{"compound": "B2 CuPd", "method": "PET-OMat-S (machine-learned potential)", "remark": "without LO-TO splitting", "ω_max(Γ) [cm⁻¹]": 209}
{"compound": "SrCr2C2", "space_group": "I4/mmm", "system": "-0.5% biaxial strain in the (001) plane", "method": "r²SCAN", "theoretical bandgap [eV]": 0.00}
{"compound": "monoclinic AgAlCu", "space_group": "Cc", "method": "PET-OMat-S (machine-learned potential)", "V/N [Å³/atom]": 14.8}
{"compound": "Hg3Mg3ZnSe7", "space_group": "R3", "method": "PBEsol", "electron band mass [m₀]": 0.08}
{"compound": "rhombohedral Co3GeIrSi3", "space_group": "R3", "method": "r²SCAN", "min. optical phonon freq. at Γ (imag. as negative) [cm⁻¹]": 133.7}
{"compound": "tetragonal AgMoPt", "space_group": "I4mm", "method": "vdW-DF-cx", "density of states within about 0.2 eV of the Fermi energy [states/eV per atom]": 0.586, "mean magnitude of the group velocity on the Fermi surface [10⁵ m/s]": 5.223}
{"compound": "MAX-phase InNZr2", "system": "+0.75% equibiaxial strain in (0001)", "method": "r²SCAN", "density of states within about 0.2 eV of the Fermi energy [states/eV per atom]": 0.412, "strain energy [meV/atom]": 1.475, "average in-plane normal stress (+ tensile, − compressive) [GPa]": 1.792}
{"compound": "monoclinic Ac3CsK2Te6", "space_group": "C2/m", "method": "r²SCAN", "formation enthalpy [eV atom⁻¹]": -1.78}
{"compound": "MgNiP", "space_group": "P63/mmc", "method": "SevenNet-l3i5 (machine-learned potential)", "compression modulus [GPa]": 94}
{"compound": "rhombohedral HgPb3Se3Te", "space_group": "R3m", "method": "WC", "theoretical minimum direct energy gap [eV]": 0.818}
{"compound": "cubic Cd3Cl2Te2", "space_group": "I2_13", "method": "HSE06", "electron band mass [m₀]": 0.20}
{"compound": "rhombohedral Au4PSi", "space_group": "R-3m", "method": "optB88-vdW", "formation enthalpy [eV atom⁻¹]": 0.16}
{"compound": "tetragonal CuInTe2", "space_group": "I-42d", "method": "BEEF-vdW", "theoretical bandgap [eV]": 0.00, "experimental value": "band gap = 0.95 eV"}
{"compound": "YSc3In2N6", "space_group": "P2/m", "method": "r²SCAN+SOC", "hole eff. mass (directional harmonic avg.) [m₀]": 0.387}
{"compound": "Nb2N", "space_group": "P42/mnm", "method": "PET-OMAD-S (machine-learned potential)", "V/N [Å³/atom]": 13.4}
{"compound": "Ge5Si", "space_group": "I-4m2", "system": "+0.8% biaxial strain in the (001) plane", "method": "Tersoff (force field)", "V/N [Å³/atom]": 22.4}
{"compound": "monoclinic Al2GaInSb4", "space_group": "C2/m", "method": "HSE06", "V/N [Å³/atom]": 24.6}
{"compound": "tetragonal LaMgPd2", "space_group": "P4/mmm", "method": "r²SCAN", "remark": "doubtful", "density of states within about 0.2 eV of the Fermi energy [states/eV per atom]": 0.378}
{"compound": "RbBeCl3", "space_group": "Cmc21", "method": "PET-OMat-S (machine-learned potential)", "V/N [Å³/atom]": 29.4}
{"compound": "CsAuCdSe2", "space_group": "Cmme", "method": "PBEsol", "electron band mass [m₀]": 0.29}
{"compound": "monoclinic Al2Au2SSe3", "space_group": "Pm", "method": "rVV10", "remark": "without LO-TO splitting", "ω_max(Γ) [cm⁻¹]": 438}
{"compound": "tetragonal InTa3", "space_group": "P4/mmm", "method": "HSE12s", "remark": "without LO-TO splitting", "ω_max(Γ) [cm⁻¹]": 189}
{"compound": "α-Pt2Si", "system": "+3.6% shear, axes [110] and [001]", "method": "PBEsol", "remark": "without LO-TO splitting", "ω_max(Γ) [cm⁻¹]": 358}
{"compound": "Mn3Mo", "space_group": "Immm", "system": "-2.4% biaxial strain in the (001) plane", "method": "r²SCAN", "remark": "doubtful", "density of states within about 0.2 eV of the Fermi energy [states/eV per atom]": 0.579, "mean magnitude of the group velocity on the Fermi surface [10⁵ m/s]": 3.419, "spin polarization around the Fermi energy [%]": -27.07, "highest spin magnetic moment among all atomic sites [μ_B]": 3.355, "strain energy [meV/atom]": 15.31, "average in-plane normal stress (+ tensile, − compressive) [GPa]": -7.293}